Rb2Sn2O3 (R-3m): theory against experiment

### Lattice constant a
| source | value | notes |
|---|---|---|
| PBEsol | 6.114 Å | calculated |
| PBE | 6.238 Å | calculated |
| r2SCAN | 6.118 Å | calculated |
| LDA | 6.016 Å | calculated |
| measured | 6.086 Å | diffraction |

### Volume
| source | value | notes |
|---|---|---|
| vdW-DF-cx | 22.96 Å³/atom | calculated |
| SevenNet-l3i5+D3(BJ) (machine-learned potential) | 23.15 Å³/atom | calculated |
| SevenNet-0 (machine-learned potential) | 24.91 Å³/atom | calculated |
| LDA | 21.58 Å³/atom | calculated |
| PBEsol | 22.92 Å³/atom | calculated |
| HSE06 | 23.66 Å³/atom | calculated |
| PBE | 24.61 Å³/atom | calculated |
| MACE-MPA-0 (machine-learned potential) | 25.38 Å³/atom | calculated |
| r2SCAN | 23.3 Å³/atom | calculated |
| r²SCAN+rVV10 | 22.63 Å³/atom | calculated |
| PBE+D3(BJ) | 23.24 Å³/atom | calculated |
| AFQMC on the volume (with the RPA's size correction and r²SCAN's curve) | 22.6 Å³/atom | calculated |
| MACE-MPA-0+D3(BJ) (machine-learned potential) | 23.82 Å³/atom | calculated |
| rev-vdW-DF2 | 23.35 Å³/atom | calculated |
| measured | 23.07 Å³/atom | diffraction |

### Lattice constant c
| source | value | notes |
|---|---|---|
| PBE | 15.34 Å | calculated |
| LDA | 14.49 Å | calculated |
| r2SCAN | 15.11 Å | calculated |
| PBEsol | 14.87 Å | calculated |
| measured | 15.101 Å | diffraction |